DFT results

According to r²SCAN+D4, Cs6AgAuO2 [P-6m2, no. 187] has an average electronic part of the relative permittivity of 4.574 and a n_avg (long-wavelength limit, mean over directions) of 2.139.

At the N12 level, Sr2ScSbO6 [R-3, no. 148] shows an average electronic part of the relative permittivity of 4.098, a n_avg (long-wavelength limit, mean over directions) of 2.024 and a Δn (n_e − n_o) of -0.017.

At the DFT (PBEsol) level, ordered Cd0.8Mg0.2S0.8Te0.2 [I-4m2, no. 119] (remark: doubtful) shows an average electronic part of the relative permittivity of 6.576, an orientation-averaged phonon thermal conductivity at 300 K of 3.662 W/mK, a lattice thermal conductivity perpendicular to the c axis at 300 K of 4.426 W/mK, a Tr(κ_L)/3 at 300 K with zero isotopic mass variance of 3.745 W/mK and a n_avg (long-wavelength limit, mean over directions) of 2.564.

At the DFT (LDA) level, RaSrPd2O6 [P3m1] shows an average electronic part of the relative permittivity of 5.609, a n_avg (long-wavelength limit, mean over directions) of 2.368 and a Δn (n_e − n_o) of 0.652.

According to DFT (PBEsol), KAlS2 [C2/c, no. 15] has an average electronic part of the relative permittivity of 3.591 and a n_avg (long-wavelength limit, mean over directions) of 1.895.

At the DFT (r2SCAN) level, Zn2Sn3O8 [C2/m, no. 12] shows an average electronic part of the relative permittivity of 3.937 and a n_avg (long-wavelength limit, mean over directions) of 1.984.

At the N12 level, BeCdO2 [P-4m2] (remark: doubtful) shows an average electronic part of the relative permittivity of 4.776 and a n_avg (long-wavelength limit, mean over directions) of 2.186.

According to HLE16, ordered Mg0.75Zn0.25S [P-43m, no. 215] has an average electronic part of the relative permittivity of 3.496, a n_avg (long-wavelength limit, mean over directions) of 1.870 and a Δn (n_e − n_o) of 0.000.

At the DFT (LDA) level, Sr4Bi2O [I4mm] (remark: doubtful) shows an average electronic part of the relative permittivity of 12.19 and a n_avg (long-wavelength limit, mean over directions) of 3.491.

According to r²SCAN+D3(BJ)-ATM, FrInO2 [I-42d] (-2% uniaxial strain along [100]) has an average electronic part of the relative permittivity of 3.712 and a n_avg (long-wavelength limit, mean over directions) of 1.927.

At the r²SCAN+D3(BJ) level, InAsS3Se [P1, no. 1] shows an average electronic part of the relative permittivity of 5.612 and a n_avg (long-wavelength limit, mean over directions) of 2.369.

According to DFT (PBEsol), Sc2AlF9 [P-3m1, no. 164] has an average electronic part of the relative permittivity of 2.158, a n_avg (long-wavelength limit, mean over directions) of 1.469 and a Δn (n_e − n_o) of 0.001.

As measured, unstrained Ta2O5 (phase not stated) has an electronic permittivity of 4.84 (refractive index squared) and a refractive index of 2.24 (single crystal, at 514.5 nm). At the DFT (LDA) level, Ta2O5 [Cmmm, no. 65] (biaxially strained by +0.8% in the (010) plane) shows an average electronic part of the relative permittivity of 5.616 and a n_avg (long-wavelength limit, mean over directions) of 2.370.

At the N12 level, SiSe2 [P6322, no. 182] (remark: doubtful) shows an average electronic part of the relative permittivity of 7.973 and a n_avg (long-wavelength limit, mean over directions) of 2.824.

According to EV93, Cs2Rb2HFBr2 [P2/m] has an average electronic part of the relative permittivity of 2.466 and a n_avg (long-wavelength limit, mean over directions) of 1.570.

Measurements on LaAlO3 (R-3c) find a refractive index of 2 (at 1240 nm, spectroscopic ellipsometry). Measurements on LaAlO3 (phase not stated) find an electronic permittivity of 4. At the r²SCAN+D3(BJ)-ATM level, cubic LaAlO3 [Pm-3m, no. 221] shows an average electronic part of the relative permittivity of 4.451, a n_avg (long-wavelength limit, mean over directions) of 2.110 and a Δn (n_e − n_o) of 0.000.

At the DFT (PBEsol) level, Zn2Ge3O8 [C2/m, no. 12] shows an average electronic part of the relative permittivity of 4.109 and a n_avg (long-wavelength limit, mean over directions) of 2.027.

At the EV93 level, B2PAs [I-42d, no. 122] shows an average electronic part of the relative permittivity of 9.385 and a n_avg (long-wavelength limit, mean over directions) of 3.064.

According to EV93, Rb4HFBr2 [P2/m, no. 10] has an average electronic part of the relative permittivity of 2.395 and a n_avg (long-wavelength limit, mean over directions) of 1.548.

According to r²SCAN+D3(BJ), NaCaP [F-43m, no. 216] has an average electronic part of the relative permittivity of 5.352, a n_avg (long-wavelength limit, mean over directions) of 2.313 and a Δn (n_e − n_o) of 0.000.

According to DFT (PBEsol), BeSiP2 [Pna21, no. 33] (remark: doubtful) has an average electronic part of the relative permittivity of 9.791 and a n_avg (long-wavelength limit, mean over directions) of 3.129.

At the DFT (r2SCAN) level, Hg2Tl4Cl3F [C222, no. 21] shows an average electronic part of the relative permittivity of 4.321 and a n_avg (long-wavelength limit, mean over directions) of 2.079.

At the DFT (PBEsol) level, Ba2SrS3 [P-3m1, no. 164] shows an average electronic part of the relative permittivity of 4.977, a n_avg (long-wavelength limit, mean over directions) of 2.231 and a Δn (n_e − n_o) of 0.004.

According to DFT (PBEsol), SrLuAgS3 [Cmcm] has an average electronic part of the relative permittivity of 6.850 and a n_avg (long-wavelength limit, mean over directions) of 2.617.

According to DFT (r2SCAN), Pb3CdSe4 [C2/m, no. 12] (under biaxial strain of -2.25% in the (010) plane, other dimensions fixed) (remark: doubtful) has an average electronic part of the relative permittivity of 15.45 and a n_avg (long-wavelength limit, mean over directions) of 3.931.

According to DFT (r2SCAN), Rb2HfClBr5 [I4mm, no. 107] has an average electronic part of the relative permittivity of 3.087, a n_avg (long-wavelength limit, mean over directions) of 1.757 and a Δn (n_e − n_o) of -0.025.

According to DFT (r2SCAN), ordered Sn0.75Ge0.25O2 [Immm, no. 71] has an average electronic part of the relative permittivity of 4.148 and a n_avg (long-wavelength limit, mean over directions) of 2.037.

At the DFT (r2SCAN) level, Li2InYSe4 [P2/m, no. 10] (remark: doubtful) shows an average electronic part of the relative permittivity of 6.987 and a n_avg (long-wavelength limit, mean over directions) of 2.643.

According to DFT (PBEsol), NaRb2TlCl6 [R-3] has an average electronic part of the relative permittivity of 3.086 and a n_avg (long-wavelength limit, mean over directions) of 1.757.

At the SG4 level, CaSn2Se3 [Immm, no. 71] ([001]–[010] shear strain: +1.5%) (remark: doubtful) shows an average electronic part of the relative permittivity of 18.39 and a n_avg (long-wavelength limit, mean over directions) of 4.289.

At the r²SCAN+D3(BJ)-ATM level, ordered Ga0.75In0.25N [R3m, no. 160] (remark: doubtful) shows an average electronic part of the relative permittivity of 6.250 and a n_avg (long-wavelength limit, mean over directions) of 2.500.

According to DFT (PBEsol), Ba2Cu2O3 [C2/m, no. 12] has an average electronic part of the relative permittivity of 4.646 and a n_avg (long-wavelength limit, mean over directions) of 2.155.